LDA gives zinc (Zn) (I4̄3d) a volume of 14.3 Å³ per atom. In the lab, Zn (P63/mmc) shows a volume of 15.21 Å³/atom (diffraction).

GFN1-xTB (tight binding) gives ordered Ge₀.₂₅Si₀.₇₅ (P2/m) (+2.4% equibiaxial strain in (001), other strain components zero) (remark: without LO-TO splitting) a highest zone-center phonon frequency of 409 cm⁻¹. Experiment gives Ge0.25Si0.75 (diamond-type random alloy, Fd-3m) a highest zone-centre phonon of 502 cm⁻¹ (film, 300 K, Raman scattering).

r²SCAN predicts that alpha-tin has a volume of 35.4 Å³ per atom. Experimentally, Sn (Fd-3m) has a volume of 34.19 Å³/atom (diffraction).

TPSS predicts that Au3Pb (Fm-3m) has a density of states within about 0.2 eV of the Fermi level of 0.247 states/eV per atom and a mean Fermi velocity of 10.50 10⁵ m/s.

GGA-PBEsol gives ordered Ba₀.₅Sr₀.₅TiO₃ (P4/mmm) (ε_biax = -0.5% in the (110) plane) a volume of 12.2 Å³ per atom.

SevenNet-0 (machine-learned potential) gives In₄N₃As (Pmm2) a formation energy of 0.11 eV per atom.

RPBE gives Nb₂S₅ (Cmmm) (remark: doubtful: it includes the strain energy of another functional's geometry) a formation energy of -0.52 eV per atom.

r²SCAN predicts that tetragonal barium titanate (P4mm) (remark: without LO-TO splitting) has a highest zone-center phonon frequency of 552 cm⁻¹. In experiments on BaTiO3 (P4mm), the highest zone-centre phonon is 515 cm⁻¹ (single crystal, Raman).

PET-OMAD-S (machine-learned potential) gives Y₃Sc₂GaN₆ (P3m1) an elastic constant C44 of 91.89 GPa.

PBE+U predicts that EuPdSi (P2₁3) has a net magnetic moment of 0.00 μB per atom.

GGA-PBE gives TiPdGe (P6̄2m) (ε_biax = -1.5% in the (0001) plane) a volume of 15.7 Å³ per atom. Experiment gives unstrained TiPdGe (P-62m) a volume of 15.52 Å³/atom (293 K, diffraction).

GGA-PBE predicts that monoclinic cobalt monogermanide (ε_biax = -1.2% in the (001) plane) has a density of states within about 0.2 eV of the Fermi level of 0.545 states/eV per atom.

GGA-PBE gives MnFePtNi (Pmmm) a volume of 13.1 Å³ per atom.

GGA-PBE gives a sheet of La2O2In2Se3S (on the lattice of La2O2Bi2Se3S) a work function of 6.13 eV.

GGA-PBEsol predicts that bismuth tantalate (BiTaO₄) (Cmmm) (remark: without LO-TO splitting) has a highest zone-center phonon frequency of 760 cm⁻¹.

GGA-PBE predicts that Cr3PtN (Pm-3m) (no spin) has a density of states within about 0.4 eV of the Fermi level of 1.315 states/eV per atom and an energy relative to the ferromagnetic start of 3.08 meV per Cr atom.

LDA gives YScAl2O6 (P-3m1) a hole mass (harmonic mean over directions) of 1.171 m_e.

vdW-DF-C09 predicts that Sr₂ZrPbO₆ (P4/m) (same cell size and shape as Sr₂ZrSnO₆) has a computed band gap of 1.69 eV.

optB88-vdW gives TiHf₂NbSe₈ (Cmm2) a density of states within about 0.4 eV of the Fermi level of 0.508 states/eV per atom.

GFN1-xTB (tight binding) predicts that ordered Sn₀.₀₆₂₅Ge₀.₃₁₂₅Si₀.₆₂₅ (P1) (-2.4% strain applied along the [010] axis) has a volume of 23.0 Å³ per atom.

HSE06 predicts that TiGeO₄ (Cmmm) (same cell size and shape as SnGeO₄) has a computed smallest direct gap of 2.385 eV.

PET-MAD-S 1.6 (machine-learned potential) predicts that Ga₃Al₂B₃N₈ (Pmm2) (remark: doubtful: it includes the strain energy of another functional's geometry) has a formation energy of -0.62 eV per atom.

GGA-PBE predicts that NbV₂WSi₈ (Pmmm) (at a pressure of 4 GPa) has a computed band gap of 0.00 eV.

GGA-PBE gives Cs₂BaPbCl₆ (P4/mmm) (at a pressure of 2 GPa) a volume of 37.6 Å³ per atom.